First-principles data

We ran SevenNet-l3i5 (machine-learned potential) on MoRu2Al (space group Fm-3m) and found that its longitudinal sound velocity v_l (polycrystalline) is 5.992 km/s, its S-wave velocity of the polycrystalline material is 2.598 km/s and its θ_D from elastic constants is 359.6 K.
We ran PBE on zincblende HgTe (remark: doubtful) and found that its longitudinal sound velocity v_l (polycrystalline) is 2.628 km/s, its S-wave velocity of the polycrystalline material is 1.310 km/s and its θ_D from elastic constants is 131.5 K. Measurements on it find a longitudinal speed of sound of 2.76 km/s (298 K) and a Debye temperature of 147.5 K (calorimetric, limit T to 0 K).
When cubic GeS (space group #225) is calculated with PBEsol, the longitudinal sound velocity v_l (polycrystalline) is 5.615 km/s, the S-wave velocity of the polycrystalline material is 3.437 km/s and the θ_D from elastic constants is 423.5 K.
We ran SevenNet-0+D3(BJ) (machine-learned potential) on Li3SrInTe4 (space group P-43m) and found that its longitudinal sound velocity v_l (polycrystalline) is 2.990 km/s, its S-wave velocity of the polycrystalline material is 1.428 km/s and its θ_D from elastic constants is 149.4 K.
We ran GFN1-xTB (tight binding) on SnSi7C8 (space group Pm) and found that its longitudinal sound velocity v_l (polycrystalline) is 9.915 km/s, its S-wave velocity of the polycrystalline material is 5.806 km/s and its θ_D from elastic constants is 849.1 K.
When Cu (space group Fm-3m) is calculated with LDA (remark: doubtful), the longitudinal sound velocity v_l (polycrystalline) is 5.419 km/s, the S-wave velocity of the polycrystalline material is 2.590 km/s and the θ_D from elastic constants is 391.3 K. Experimentally, it has a longitudinal speed of sound of 5 km/s (298 K), a transverse speed of sound of 2.27 km/s (approximate) and a Debye temperature of 315 K (3-layer polytype, calorimetric, Debye curve fitted where Cm = half of 3R).
We ran PET-OMat-S (machine-learned potential) on LiPtIn2 (space group Fm-3m) and found that its longitudinal sound velocity v_l (polycrystalline) is 3.537 km/s, its S-wave velocity of the polycrystalline material is 1.737 km/s and its θ_D from elastic constants is 221.4 K.
When CsCl-type InLa (space group Pm-3m) is calculated with PET-OMat-S (machine-learned potential), the longitudinal sound velocity v_l (polycrystalline) is 3.126 km/s, the S-wave velocity of the polycrystalline material is 1.476 km/s and the θ_D from elastic constants is 157.2 K.
When B1 InN is calculated with RPBE, the longitudinal sound velocity v_l (polycrystalline) is 5.771 km/s, the S-wave velocity of the polycrystalline material is 3.340 km/s and the θ_D from elastic constants is 466.3 K. Measurements on InN (P63mc) find a Debye temperature of 660 K (298 K).
When cubic Laves phase NaPt2 (pressurized to 2.5 GPa) is calculated with MACE-MPA-0 (machine-learned potential), the longitudinal sound velocity v_l (polycrystalline) is 4.097 km/s, the S-wave velocity of the polycrystalline material is 2.193 km/s and the θ_D from elastic constants is 281.1 K.
We ran PBEsol on CuAl3 (space group #123) and found that its longitudinal sound velocity v_l (polycrystalline) is 6.449 km/s, its S-wave velocity of the polycrystalline material is 3.605 km/s and its θ_D from elastic constants is 487.9 K.
When ordered LuAs0.75P0.25 (space group #221) is calculated with PBEsol (remark: doubtful), the longitudinal sound velocity v_l (polycrystalline) is 4.390 km/s, the S-wave velocity of the polycrystalline material is 2.674 km/s and the θ_D from elastic constants is 316.0 K.
We ran rigid-ion Morse (force field) on periclase (MgO) and found that its longitudinal sound velocity v_l (polycrystalline) is 9.293 km/s, its S-wave velocity of the polycrystalline material is 5.363 km/s and its θ_D from elastic constants is 836.1 K. In experiments on it, the longitudinal speed of sound is 9.67 km/s (rock salt, 300 K, Hill average of single-crystal constants, ultrasonic pulse), the transverse speed of sound is 6.03 km/s (295 K, Voigt-Reuss-Hill average of measured elastic constants) and the Debye temperature is 945 K (300 K, from elastic constants).
We ran MACE-MPA-0 (machine-learned potential) on rock-salt LaN (space group Fm-3m) and found that its longitudinal sound velocity v_l (polycrystalline) is 5.500 km/s, its S-wave velocity of the polycrystalline material is 3.007 km/s and its θ_D from elastic constants is 376.7 K. In the lab, LaN (Fm-3m) shows a Debye temperature of 300 K (B1, calorimetric, computed per mole of metal atoms only, low-temperature specific heat).
We ran MACE-MPA-0 (machine-learned potential) on AuLiGa (space group #216) and found that its longitudinal sound velocity v_l (polycrystalline) is 2.613 km/s, its S-wave velocity of the polycrystalline material is 0.782 km/s and its θ_D from elastic constants is 98.77 K.
We ran PET-MAD-S 1.6 (machine-learned potential) on Y3TlP4 (space group Pm-3m) and found that its longitudinal sound velocity v_l (polycrystalline) is 4.955 km/s, its S-wave velocity of the polycrystalline material is 2.766 km/s and its θ_D from elastic constants is 321.1 K.